Computed values

ScNbSi (P4/nmm), (001) surface | r2SCAN meta-GGA | work function: 2.71 eV
GdFeO3-type BiMnO3 | r2SCAN+rVV10 | largest atomic moment: 3.42 μB | magnetisation: 0.79 T | size of the spin polarisation at Fermi level: 100 % | lead of parallel spins over the best other order: 33 meV per magnetic atom; vs experiment: BiMnO3 (monoclinic distorted perovskite, C2/c): saturation moment per atom 0.72 μB (ceramic, 5 K, magnetometry); BiMnO3 (monoclinic perovskite, C2): ordered moment 3.2 μB (for Mn, 20 K, neutron powder diffraction)
Sb2TeSe2 (R3m, No. 160) | Boltzmann equation in r2SCAN+rVV10 | mean width of the phonons, as a share of their frequency, at 300 K by the Boltzmann equation in r2SCAN: 8.22 %
Sr4As2O (I4/mmm), (001) surface | r2SCAN meta-GGA | surface energy: 0.56 J/m2
C11b WSi2 | Eliashberg theory (on r2SCAN's linear response, with PBEsol's spin-orbit correction) | Sommerfeld coefficient γ in r2SCAN, with any correction for spin-orbit coupling: 0.48 mJ/(mol K²) | superconducting temperature by anisotropic Eliashberg theory in r2SCAN, with any correction for spin-orbit coupling: 0.0 K | electron-phonon coupling λ in r2SCAN, with any correction for spin-orbit coupling: 0.08 | superconducting temperature by isotropic Eliashberg theory in r2SCAN, with any correction for spin-orbit coupling: 0.0 K | product of λ and the phonons' mean square energy: 79.7 meV² | logarithmic mean energy of the phonons that couple in r2SCAN, with any correction for spin-orbit coupling: 24.5 meV
Y2Ge5(110) slab (Pmmn, No. 59) | r2SCAN meta-GGA | surface energy: 0.88 J/m2
stannite-type Cu2HgSiTe4(001) slab | r2SCAN meta-GGA | surface energy: 0.32 J/m2
ZnInGaO4 (R3m, No. 160) | r2SCAN meta-GGA | lattice thermal conductivity along a at 300 K by the Boltzmann equation in r2SCAN: 25.31 W/(m K) | lattice thermal conductivity along b at 300 K by the Boltzmann equation in r2SCAN: 25.31 W/(m K) | lattice thermal conductivity along c at 300 K by the Boltzmann equation in r2SCAN: 16.74 W/(m K) | free path beyond which half of the heat is carried at 300 K by the Boltzmann equation in r2SCAN: 135.3 nm | mean lattice thermal conductivity with one isotope of each element at 300 K by the Boltzmann equation in r2SCAN: 22.94 W/(m K) | share of the heat-carrying phonons' scattering that is by four-phonon collisions at 300 K by the Boltzmann equation in r2SCAN: 5.6 %
FeCo5Ga4 (R-3m, No. 166), wavelength: 633, thickness: 10 | r2SCAN meta-GGA | least plasma energy over polarisations: 0.45 eV | ratio of the second-greatest to the greatest of the three principal plasma energies: 1 | reflectance at 633 nm: 53 % | plasmonic quality −ε1/ε2 at 633 nm: 0.00 | lightness L*: 80 | redness a*: -5
Sc5As4Te (Immm) | G0W0@r2SCAN | lifetime of electrons at 2 eV by G0W0: 5.2 fs | inelastic mean free path of electrons at 2 eV by G0W0: 1.0 nm | inelastic mean free path of electrons at 5 eV by G0W0: 0.8 nm | lifetime of holes at 2 eV by G0W0: 17.4 fs | inelastic mean free path of holes at 2 eV by G0W0: 6.2 nm
Tl4As2S5 (Cm, No. 8) | HSE06+D3 | formation energy: -0.28 eV/atom
Bi2Ge3Te6 (R3m, No. 160) | r2SCAN+rVV10 | density: 6.93 g/cm³ | energy above competing phases: 58 meV/atom | cohesive energy: 3.05 eV/atom | states at Fermi level: 0.10 per eV per atom; vs experiment: density 7.15 g/cm³ (directly measured density)
CuHg2AlS4 (I-4, No. 82) | r2SCAN+rVV10 | bulk modulus: 75 GPa
Ag2ZnIn2S5 (Cm, No. 8) | strained cells' stresses (r2SCAN) | longitudinal modulus, as AMSET was given it: 86 GPa
Ca2ZrO4 (Pbam, No. 55), temperature: 300 | HSE06 hybrid DFT | lattice thermal conductivity along c at 300 K by the Boltzmann equation in HSE06: 12.88 W/(m K)
YHf3Ir2 (Pmc21, No. 26) | r2SCAN meta-GGA | formation energy: -0.81 eV/atom
Mn2CuAl3(100) slab (Cmmm, No. 65) | r2SCAN meta-GGA | surface energy: 1.67 J/m2
CrN2 (P63/mmc, No. 194) | HSE06, on the structure from r2SCAN, of the electrons alone, at long wavelengths | birefringence in HSE06: 0.809 | refractive index in HSE06: 5.000
YRh2Si (P63/mmc, No. 194) | r2SCAN, from the optical spectrum | plasma energy of the free electrons: 3.23 eV
MoZn2Ga (P4/mmm, No. 123) | r2SCAN meta-GGA | density: 8.60 g/cm³ | energy above competing phases: 84 meV/atom | cohesive energy: 2.91 eV/atom | states at Fermi level: 0.50 per eV per atom
ZrPtSn (F-43m) | optB86b-vdW | volume: 21.6 Å³/atom
MgSbO3 (R3, No. 146) | r2SCAN meta-GGA | volume: 11.7 Å³/atom
Mg6Al7 (R-3m, No. 166) | r2SCAN meta-GGA | coherence length without defects in r2SCAN: 2167 nm | London penetration depth without defects in r2SCAN: 36 nm | product of λ and the phonons' mean square energy in r2SCAN: 267 meV² | logarithmic mean energy of the phonons that couple in r2SCAN: 21.1 meV
BaLaCuO2(BO3) (P4bm) | r2SCAN meta-GGA | bulk modulus: 117 GPa